Simulation summary

Compound	Space group	Method	Remark	Result	experimental value
MgZnSi2As4	I-4	HSE	-	theoretical lowest direct bandgap 1.82 eV; mass per unit volume 4.10 g/cm3	-
chromous chloride (CrCl2)	P21/c	HSE	-	theoretical lowest direct bandgap 2.39 eV	-
Sc2Be3C3	P63/mmc	HSE	-	theoretical lowest direct bandgap 2.12 eV	-
Cd5Te4Se	P3m1	r²SCAN+rVV10	-	theoretical lowest direct bandgap 0.77 eV	Cd5Te4Se (alloy, F-43m): band gap = 1.43 eV (photoluminescence)
Cu3Be2O5	P42/mmc	r²SCAN+U	-	theoretical lowest direct bandgap 1.12 eV	-
NiAs-type vanadium monotelluride	-	r²SCAN+rVV10	-	theoretical lowest direct bandgap 0.52 eV	-
Sc3AlO6	R-3	HSE	-	theoretical lowest direct bandgap 6.34 eV	-
VO2F	Cc	HSE	-	theoretical lowest direct bandgap 3.32 eV	-
CaAl2Te4	P4/nbm	HSE	-	theoretical lowest direct bandgap 2.03 eV	-
Rb2LiSc3S6	P-3m1	HSE	-	theoretical lowest direct bandgap 3.65 eV	-
magnesium scandium sulfide (MgSc2S4)	Pbam	HSE	-	theoretical lowest direct bandgap 1.69 eV	MgSc2S4 (Fd-3m): band gap = 3.0 eV (powder, 300 K, optical)
Hf2NbO6	P21/c	r²SCAN	-	theoretical lowest direct bandgap 1.02 eV	-
Zr2Sn4Ta2O13	P1	HSE	-	theoretical lowest direct bandgap 2.63 eV	-
Ho2Te5O13	P-1	HSE	4f levels left out	theoretical lowest direct bandgap 4.27 eV	-
ScFe2P	Fm-3m	HSE	-	theoretical lowest direct bandgap 1.66 eV	-
Ag4RuO5	P-1	HSE	-	theoretical lowest direct bandgap 1.54 eV; mass per unit volume 7.18 g/cm3	-